Simulation summary

According to DFT (r2SCAN), orthorhombic Bi$_{2}$OSe$_{2}$ [Cmc2$_{1}$] has a V/N of 25 Å^3/atom.
At the DFT (PBEsol) level, cubic TaRuCu$_{4}$ [F$\bar{4}$3m] (remark: without LO-TO splitting) shows a top zone-centre optical mode of 405 cm-1.
At the DFT-LDA level, PbGeTe4 [I422] (+0.5% biaxial strain in the (001) plane) shows a lowest zone-center optical phonon frequency (negative if imaginary) of -92.77 cm-1.
According to DFT (r2SCAN), orthorhombic Zr$_{2}$Ag$_{3}$Ge [Pmm2] has a lowest zone-center optical phonon frequency (negative if imaginary) of 51.40 cm-1.
According to PET-MAD-S 1.6 (machine-learned potential), Si4GeSn3 [Cmm2] has an elastic-constant Debye temperature T$_{D}$ of 316.8 K.
According to DFT (PBEsol), hexagonal Ta$_{4}$TiN$_{5}$ [P$\bar{6}$m2] has a c$_{33}$ of 836.7 GPa, a c$_{44}$ of 209.5 GPa, a Poisson's ratio (Voigt–Reuss–Hill average) of 0.219, a polycrystalline longitudinal sound velocity of 7.002 km s⁻¹, a v$_{t}$ (polycrystal) of 4.199 km s⁻¹ and an elastic-constant Debye temperature T$_{D}$ of 633.1 K.
According to SevenNet-l3i5 (machine-learned potential), cubic Ba$_{2}$ScSnO$_{6}$ [Fm$\bar{3}$m] has a formation energy per atom of -2.5 eV/atom.
According to DFT (r2SCAN), hexagonal ZrV$_{2}$C [P6$_{3}$/mmc] has a ρ$_{calc}$ of 6.187 g/cm^3, an average nearest-neighbor distance ⟨d$_{NN}$⟩ of 2.259 Å, a lattice parameter along the a axis of 2.949 Å, a cell length c of 14.62 Å and an average distance from the V site to its 3 nearest neighbors of 2.029 Å.
At the hybrid DFT (HSE06) level, hexagonal Ca$_{2}$PdAgP$_{2}$ [P$\bar{6}$m2] (on the lattice of Ca2PdCuP2) shows a calculated band gap of 0.0 eV.
At the DFT (PBEsol) level, hexagonal gadolinia (-3.6% biaxial strain in the (10-10) plane) shows a highest spin moment of any atom of 6.838 μ_B, an energy relative to the unstrained structure of 16.82 meV atom⁻¹ and an average of the two in-plane principal stresses (tension taken as positive) of -5.516 GPa.
At the DFT-LDA level, cubic YRhTe [F$\bar{4}$3m] shows a V/N of 22 Å^3/atom.
At the rVV10 level, beta-As2Te3 [R-3m] (+0.8% biaxial strain in the (0001) plane) shows a V/N of 30 Å^3/atom. As measured, unstrained As2Te3 (C2/m) has a volume of 28.35 Å³/atom (300 K, diffraction).
According to DFT (PBEsol), monoclinic In$_{2}$C$_{3}$N$_{6}$ [C2/m] (+1.5% uniaxial strain along [100]) has an energy relative to the unstrained structure of 0.516 meV atom⁻¹ and a uniaxial normal stress (compression negative) of 0.964 GPa.
According to DFT (PBEsol), triclinic SnPbSe$_{4}$O$_{12}$ [P$\bar{1}$] has an average electron effective mass of 1.17 m_e.
According to DFT-LDA, AlB3P2Sb2 [Cmm2] (at 3 GPa) (remark: without LO-TO splitting) has a top zone-centre optical mode of 651 cm-1.
According to PET-MAD-S 1.6+D3(BJ) (machine-learned potential), orthorhombic HgZn$_{2}$SeTe$_{2}$ [Imm2] (-0.5% uniaxial strain along [010]) has an energy relative to the unstrained structure of 0.135 meV atom⁻¹ and a uniaxial normal stress (compression negative) of -0.302 GPa.
At the DFT (PBEsol) level, Mg4PdTl [I422] shows a V/N of 21 Å^3/atom.
At the DFT (PBEsol) level, K2HgSnTe4 [I-42m, #121] (at the lattice parameters of Rb2HgSnTe4) (remark: without LO-TO splitting) shows a top zone-centre optical mode of 181 cm-1.
According to DFT (PBEsol), orthorhombic Cs$_{2}$Sn$_{2}$Br$_{3}$Cl$_{2}$I [Amm2] has a formation energy per atom of -1.4 eV/atom.
At the SCAN+rVV10 level, TiTaCr4 [F-43m] (-1% biaxial strain in the (110) plane) shows a density of states within about 0.2 eV of the Fermi energy of 0.567 states/eV per atom, an energy relative to the unstrained structure of 2.854 meV atom⁻¹ and an average of the two in-plane principal stresses (tension taken as positive) of -3.637 GPa.
According to DFT (r2SCAN), monoclinic Cd$_{2}$Hg$_{2}$S$_{3}$Te [Pc] has an average electron effective mass of 0.07 m_e.
According to DFT (r2SCAN), rhombohedral BeZn$_{4}$SSe$_{4}$ [R3m] has a formation energy per atom of -0.9 eV/atom.
According to DD-RSH-CAM, tetragonal GdOBr (gadolinium oxybromide) [P4/nmm] has a calculated band gap of 3.0 eV.
At the hybrid DFT (HSE06) level, tetragonal K$_{2}$PdH$_{2}$ [I4/mmm] shows a calculated direct band gap of 2.000 eV.